Simulation summary

formula  space group  system  theory  volume [Å³ per atom]  lab value
Ba3InIr2O9  P63/mmc, No. 194  -  r²SCAN  14.1  -
ScPt8  I4/mmm, No. 139  -  r²SCAN  15.5  -
Mn4FeGa  Cm, No. 8  -  r²SCAN  13.7  -
Zr3NbO  Pm-3m  -  r²SCAN+rVV10  17.9  -
La24In7SbO48  P1  no spin  r²SCANh  16.4  -
ZrNi2Al5  I4/mmm, No. 139  -  r²SCAN  14.5  -
Sc2Rh5SiB2  P4/mbm, No. 127  -  r²SCAN  12.9  -
SrMg2Au4  I4/mmm  -  r²SCAN  20.5  -
LaZrN2  R-3m, No. 166  -  r²SCAN  14.6  -
LaCo8Si5  Cm, No. 8  no spin  r²SCAN  12.1  -
ordered Nb3In0.5Al0.5  Pm-3, No. 200  -  r²SCAN  18.0  -
AgZn2InTe4  I-42m, No. 121  -  HSE  31.5  -
Sr23BeHf4O32  Cmmm, No. 65  -  r²SCAN  17.2  -
NaGe3P3  Pmc21, No. 26  -  r²SCAN  22.8  volume = 22.51 Å³/atom (93 K, diffraction)
CrGeO4  I41md, No. 109  -  r²SCAN+U  9.4  -
CdZn4Se5  I-4m2  -  r²SCAN+rVV10  23.6  -